Simulation summary

With GGA-PBEsol, we obtain for CsZn4P2As [P4/mmm] a bulk modulus of 41 GPa.
With r2SCAN+rVV10, we obtain for C<sub>5</sub>H<sub>12</sub>Te<sub>4</sub> [I-4] (remark: doubtful) a hole mass (harmonic mean over directions) of 1.890 m_e.
With GGA-PBEsol, we obtain for CoCuAs [P4/nmm] an elastic constant C44 of -6.40 GPa and a largest spin moment on one atom of 0.129 μB.
With HSE, we obtain for intermetallic Sc<sub>2</sub>Pt<sub>9</sub>Ga [P4/mmm] a calculated band gap of 0.00 eV.
Experimentally, MoO2 (P21/c) has a volume of 10.96 Å³/atom (diffraction). Calculations on MoO2 [R3m] with vdW-DF-cx yield a volume of 11.2 Å³ per atom.
Calculations on intermetallic ScAuSn [Pnma] with HSE (remark: doubtful: it includes the strain energy of another functional's geometry) yield an energy relative to the P-62m structure of 15.19 meV/atom.
In the lab, C7H4BrNO (P21) at ambient pressure shows a volume of 11.71 Å³/atom (100 K, diffraction). With r2SCAN+D3(BJ), we obtain for C<sub>7</sub>H<sub>4</sub>BrNO [P2<sub>1</sub>] (under 1 GPa pressure) a volume of 10.7 Å³ per atom.
With DD-PBE0, we obtain for the potassium magnesium copper oxide KMgCuO<sub>2</sub> [P2/c] a calculated smallest direct gap of 3.781 eV.
Calculations on C<sub>16</sub>H<sub>6</sub>Cl<sub>2</sub>N<sub>4</sub> [P2<sub>1</sub>/c] (under 3 GPa pressure) with HSE06+D3(BJ) yield a calculated smallest direct gap of 2.195 eV and a hole mass (harmonic mean over directions) of 2.209 m_e.
With r2SCAN-L, we obtain for intermetallic Cd<sub>5</sub>Sn<sub>3</sub> [P4/mmm] a calculated band gap of 0.00 eV.
With GGA-PBEsol, we obtain for intermetallic ZrCu<sub>2</sub>Pb [P6<sub>3</sub>/mmc] a density of states within about 0.2 eV of the Fermi level of 0.306 states/eV per atom.
Calculations on cadmium titanate [Pnma] (uniaxial [001] strain of -0.8%) with HSE yield an onset of strong absorption (10 per μm) of 4.069 eV, a reflectance at 589 nm of 17.49 %, a refractive index at 589 nm of 2.438, an extinction coefficient at 589 nm of 0.000, a refractive index at 193 nm of 1.748 and an extinction coefficient at 193 nm of 1.124.
Calculations on GaAgSeSO<sub>8</sub> [C2/m] (C2/m ordering, 100% unlike pairs) with SCAN+rVV10 yield a volume of 12.5 Å³ per atom.
Calculations on Ge9Sn [I-4] (+0.8% biaxial strain in the (001) plane) with PET-MAD-S 1.6 (machine-learned potential) yield a volume of 24.3 Å³ per atom.
Calculations on intermetallic ZrAu<sub>5</sub>Ag<sub>2</sub> [I4/mmm] with r²SCAN yield a reflectance at 589 nm of 57.62 % and an extinction coefficient at 193 nm of 1.697.
With GGA-PBEsol, we obtain for intermetallic GdSn [Pm-3m] (in the unit cell of LaSn) a net magnetic moment of 3.56 μB per atom.
With MACE-MPA-0 (machine-learned potential), we obtain for Cd<sub>7</sub>S<sub>5</sub>SeTe [R3m] a shear modulus (Hill average) of 24.29 GPa, a Young's modulus (Hill average) of 64.41 GPa, an elastic constant C11 of 91.41 GPa, an elastic constant C12 of 47.79 GPa, an elastic constant C13 of 44.66 GPa and an elastic constant C33 of 96.93 GPa.
Calculations on MoW6 [C2/m] with r²SCAN yield a formation energy of 0.00 eV per atom.
With AM05, we obtain for the yttrium rhodium gallium germanide YRh<sub>2</sub>GaGe [P4/nmm] (remark: doubtful: it includes the strain energy of another functional's geometry) a formation energy of -0.88 eV per atom.
With PET-OMat-S (machine-learned potential), we obtain for ZnCd<sub>5</sub>STe<sub>5</sub> [Pmm2] a volume of 33.3 Å³ per atom.
With r2SCAN+rVV10, we obtain for TaWIrNi5 [Amm2] a density of states within about 0.2 eV of the Fermi level of 0.628 states/eV per atom.
With GGA-PBEsol, we obtain for intermetallic Zr<sub>12</sub>In<sub>2</sub>BiPb [Fm-3] a volume of 22.0 Å³ per atom.
With HSEsol, we obtain for intermetallic TiVIr<sub>6</sub> [P-6m2] (under 10 GPa pressure) a density of states within about 0.2 eV of the Fermi level of 0.319 states/eV per atom.
Calculations on intermetallic Mn<sub>3</sub>Bi [Cmcm] with MS-PBEl yield a net magnetic moment of 2.98 μB per atom.